Calculated properties

Formula & Space group & Case & Functional & Remark & Result & experiment \\
\hline
rock salt calcium selenide & - & substitutional Pb on the Ca site, 1/16 substitution & PBE0@PBE & - & theoretical maximum bandgap in the neighbourhood of the Fermi energy 3.907 eV; theoretical HOMO-LUMO gap 3.907 eV & undoped CaSe (NaCl type, Fm-3m): band gap = 3.85 eV (single crystal, 2 K, indirect, X conduction band to Γ valence band) \\
rock salt sodium fluoride & #225 & substitutional Zn on the Na site, 1/16 substitution & HSEsol & - & theoretical maximum bandgap in the neighbourhood of the Fermi energy 5.604 eV; theoretical HOMO-LUMO gap 1.145 eV; net magnetic moment of the simulation cell (spin only) 1 Bohr magnetons; largest local magnetic moment (spin contribution) 0.400 Bohr magnetons & undoped NaF (Fm-3m): band gap = 11.5 eV (approximate value) \\
ordered SnS$_{1.5}$Se$_{0.5}$ & #2 & - & HSE03 & - & theoretical maximum bandgap in the neighbourhood of the Fermi energy 1.310 eV; theoretical HOMO-LUMO gap 1.310 eV & - \\
tetragonal SrTiO3 & I4/mcm & N substituting for O (6-fold site), 16.7% N & HSE03 & - & theoretical maximum bandgap in the neighbourhood of the Fermi energy 1.010 eV; theoretical HOMO-LUMO gap 0.000 eV; net magnetic moment of the simulation cell (spin only) 1 Bohr magnetons; largest local magnetic moment (spin contribution) 0.577 Bohr magnetons & undoped SrTiO3 (perovskite, I4/mcm): band gap = 3.22 eV (single crystal, 8 K, photoluminescence) \\
ordered Ge$_{1.5}$Si$_{1.5}$N$_{4}$ & #146 & substitutional Sb on the Ge site, 1/6 substitution & HSE06 & - & theoretical maximum bandgap in the neighbourhood of the Fermi energy 1.691 eV; theoretical HOMO-LUMO gap 1.003 eV; net magnetic moment of the simulation cell (spin only) 0.996 Bohr magnetons; largest local magnetic moment (spin contribution) 0.211 Bohr magnetons & - \\
barium hexafluoroplumbate (BaPbF$_{6}$) & #166 & +1.6% biaxial strain in the (0001) plane & HSE06@PBE & doubtful & theoretical maximum bandgap in the neighbourhood of the Fermi energy 5.059 eV & - \\
Sn2GeSeTe2 & P3m1 & - & r²SCAN+rVV10 & - & theoretical maximum bandgap in the neighbourhood of the Fermi energy 0.505 eV; theoretical HOMO-LUMO gap 0.505 eV & - \\
AlBN$_{2}$ & #6 & substitutional C on the N site (4-fold site), 1/16 substitution & HSE06@PBE & - & theoretical maximum bandgap in the neighbourhood of the Fermi energy 1.259 eV; theoretical HOMO-LUMO gap 1.259 eV; net magnetic moment of the simulation cell (spin only) 1 Bohr magnetons; largest local magnetic moment (spin contribution) 0.195 Bohr magnetons & - \\
WMoSe$_{3}$Te & #156 & substitutional Cr on the Mo site, 1/4 substitution & LDA & - & theoretical maximum bandgap in the neighbourhood of the Fermi energy 0.372 eV; theoretical HOMO-LUMO gap 0.372 eV & - \\
ordered Ge$_{0.5}$Si$_{0.5}$O$_{2}$ & #20 & - & PBE & - & theoretical maximum bandgap in the neighbourhood of the Fermi energy 4.462 eV; theoretical HOMO-LUMO gap 4.462 eV & - \\
Ag$_{5}$PS$_{4}$Cl$_{2}$ & #38 & - & r2SCAN & - & theoretical maximum bandgap in the neighbourhood of the Fermi energy 1.911 eV; theoretical HOMO-LUMO gap 1.911 eV & band gap = 2.71 eV (powder, UV-vis-NIR diffuse reflectance) \\
Mg$_{2}$Zn$_{2}$S$_{3}$Se & #156 & - & HSE06@PBE & - & theoretical maximum bandgap in the neighbourhood of the Fermi energy 2.978 eV; theoretical HOMO-LUMO gap 2.978 eV & - \\
InScAlN$_{3}$ & #156 & neutral In on the Sc site, calculated in a cell of 24 atoms & PBEsol & - & theoretical maximum bandgap in the neighbourhood of the Fermi energy 1.757 eV; theoretical HOMO-LUMO gap 1.757 eV & - \\
ScGa$_{2}$AlO$_{6}$ & #146 & neutral vacant O site (site 1 of 2), calculated in a cell of 40 atoms & PBE & - & theoretical maximum bandgap in the neighbourhood of the Fermi energy 2.650 eV; theoretical HOMO-LUMO gap 2.650 eV & - \\
lithium indium oxide (LiInO$_{2}$) & #141 & substitutional Zn on the Li site, 1/8 substitution & mBJ & - & theoretical maximum bandgap in the neighbourhood of the Fermi energy 3.179 eV; theoretical HOMO-LUMO gap 0.000 eV & undoped LiInO2 (tetragonal, I41/amd): band gap = 4.0 eV (powder, UV-vis diffuse reflectance) \\
ordered Mg$_{0.5}$Cd$_{0.5}$Te & #160 & biaxially strained by +0.75% in the (0001) plane ({111} in cubic notation) & r2SCAN & - & theoretical maximum bandgap in the neighbourhood of the Fermi energy 1.826 eV; theoretical HOMO-LUMO gap 1.826 eV & - \\
ScBiAl$_{2}$O$_{6}$ & #146 & neutral vacant Sc site, calculated in a cell of 40 atoms & PBEsol & doubtful: the moment doesn't fit the electron count, so bands are partly filled on this k-mesh & theoretical maximum bandgap in the neighbourhood of the Fermi energy 3.002 eV; theoretical HOMO-LUMO gap 0.000 eV & - \\
ordered Hf$_{0.5}$Zr$_{0.5}$O$_{2}$ & #11 & - & HSE06@PBE & - & theoretical maximum bandgap in the neighbourhood of the Fermi energy 6.260 eV; theoretical HOMO-LUMO gap 6.260 eV & - \\
CeO2 & I4/mmm & under +1.6% of biaxial strain in the (001) plane & PBE & - & theoretical maximum bandgap in the neighbourhood of the Fermi energy 1.748 eV; theoretical HOMO-LUMO gap 1.748 eV & unstrained CeO2 (fluorite, Fm-3m): band gap = 3.25 eV (powder, diffuse reflectance) \\
Sr$_{2}$SnS$_{4}$ & #40 & neutral vacant Sn site, calculated in a cell of 28 atoms & HSE03 & - & theoretical maximum bandgap in the neighbourhood of the Fermi energy 1.937 eV; theoretical HOMO-LUMO gap 1.937 eV & - \\
ordered Sn$_{0.2}$Si$_{0.8}$C & #156 & - & HSE06@PBE & - & theoretical maximum bandgap in the neighbourhood of the Fermi energy 1.803 eV; theoretical HOMO-LUMO gap 1.803 eV & - \\
Rb$_{2}$Ca$_{2}$AsSb & #99 & substitutional Ba on the Rb site (next to 4 As, 4 Ca, 4 Rb and 2 Sb), 12.5% Ba doping, +1.5% biaxial strain in the (001) plane & LDA & - & theoretical maximum bandgap in the neighbourhood of the Fermi energy 1.197 eV; theoretical HOMO-LUMO gap 0.000 eV & - \\
Sn$_{3}$S$_{5}$Se & - & substitutional I on the S site (site 1 of 2) in a sheet, x_I = 5% & LDA & - & theoretical maximum bandgap in the neighbourhood of the Fermi energy 1.132 eV; theoretical HOMO-LUMO gap 0.000 eV & - \\
Sc5InN6 & Cmmm & - & r2SCAN & - & theoretical maximum bandgap in the neighbourhood of the Fermi energy 0.757 eV; theoretical HOMO-LUMO gap 0.757 eV & - \\